| Formula | Symmetry | Case | Theory | Remark | Result | lab value |
|---|---|---|---|---|---|---|
| Zn2SiSe4 | I-42d | - | LDA | - | calculated minimum direct band gap 1.240 eV | - |
| monoclinic Li2GaMnSe4 | P2/m | magnetic moments reversed on every other (001) plane | GGA-PBEsol | - | mean density of states in a window of roughly ±0.4 eV centred on E_F 0.312 states/eV per atom; maximum atom-resolved spin moment 3.384 Bohr magnetons; energy difference ΔE with respect to the ferromagnetically initialised state 30.18 meV per Mn atom | - |
| Al3Ga4N4P3 | Imm2 | - | MACE-MPA-0 (machine-learned potential) | - | volume 14.9 Å3/atom | - |
| orthorhombic Au4NiGa | Cmmm | - | r²SCAN+rVV10 | - | enthalpy of formation -0.06 eV atom⁻¹ | - |
| orthorhombic In3Al2N2As3 | Imm2 | - | PET-MAD-S 1.6+D3(BJ) (machine-learned potential) | - | volume 20.0 Å3/atom | - |
| MoWCo4Ni2 | Cmmm | +2.4% biaxial strain in the (010) plane | r²SCAN | - | d_max from Mo to its first coordination shell 2.613 Å; lattice strain Δd/d_0 of the (010) planes -2.839 % | - |
| V4TaIr5 | P4/mmm | - | r²SCAN | - | volume 14.1 Å3/atom | - |
| CuIn2AsSe2 | I-4m2 | - | LDA | - | enthalpy of formation -0.33 eV atom⁻¹ | - |
| PbMnWO6 | P312 | - | DSH | - | calculated E_g 1.96 eV | - |
| orthorhombic zirconium dioxide | Pca21 | +3% biaxial strain parallel to (010) | MS1 | - | effective mass of electrons 1.35 m0 | - |
| monoclinic Fe2CoMn3 | P2/m | -0.5% biaxial strain parallel to (010) | MEAM (force field) | - | strain energy 0.469 meV per atom; mean in-plane stress (negative in compression) -1.301 GPa | - |
| scheelite-type NaO4I | I41/a | - | GGA-PBEsol | without LO-TO splitting | highest-frequency Γ mode without LO–TO splitting 812 1/cm | highest zone-centre phonon 847.3 cm⁻¹ (powder, 293 K, Raman) |
| rhombohedral rubidium hexafluorobromate | R-3m | - | r²SCAN | - | enthalpy of formation -1.59 eV atom⁻¹ | - |
| trigonal CdTiN2 | P3m1 | - | GGA-PBEsol | - | enthalpy of formation -0.65 eV atom⁻¹ | - |
| trigonal TaNbVN3 | P3m1 | (0001)-plane biaxial strain: +1.5%, cell clamped out of plane | HSE | - | calculated E_g 0.00 eV | - |
| monoclinic Fe10SnSi | C2/m | - | r²SCAN | - | average nearest-neighbor distance at the 14-coordinate Si site 2.668 Å | - |
| rhombohedral InGa6P5As2 | R3m | - | HSE | - | calculated minimum direct band gap 1.282 eV | - |
| tetragonal CdZn4S3Se2 | I-4m2 | - | MGGAC | - | effective mass of electrons 0.20 m0 | - |
| tetragonal LaCoSb2 | P4/nmm | - | GGA-PBEsol | - | magnetic moment per atom 0.20 μB per atom | - |
| orthorhombic CrIrTe | Cmcm | - | LDA | - | volume 18.9 Å3/atom | - |
| monoclinic In2Ga2P3As | Pm | -0.75% biaxial strain parallel to (001) | SevenNet-l3i5 (machine-learned potential) | - | strain energy 1.008 meV per atom; mean in-plane stress (negative in compression) -0.889 GPa | - |
| rhombohedral Ga2ScB2N5 | R3m | - | r²SCAN | - | density ρ 4.690 g/cm^3; average nearest-neighbor distance ⟨d_NN⟩ 1.730 Å; a-axis lattice constant 3.012 Å; lattice constant c 37.33 Å; average nearest-neighbor distance at the 4-coordinate Sc site 2.019 Å | - |
| orthorhombic AgMnTiS4 | Imma | - | GGA-PBEsol | - | enthalpy of formation -0.82 eV atom⁻¹ | - |
| Rh5Ni | P4/mmm | - | PET-OMat-S (machine-learned potential) | - | compression modulus 235 GPa | - |